Calculated properties

γ-CuBr [F-43m] | r2SCANh | enthalpy of formation: -0.44 eV/atom [observed: formation enthalpy = -104.6 kJ/mol (sphalerite)]
aluminium nitride (AlN) | rev-vdW-DF2 | enthalpy of formation: -1.57 eV/atom [observed: formation enthalpy = -318 kJ/mol (298 K, Kubaschewski thermochemical tables)]
CsYHgSe3 [Cmcm] | SCAN | enthalpy of formation: -1.42 eV/atom
Re₄Si₇ [Cm, no. 8] | PBE0 | enthalpy of formation: -0.56 eV/atom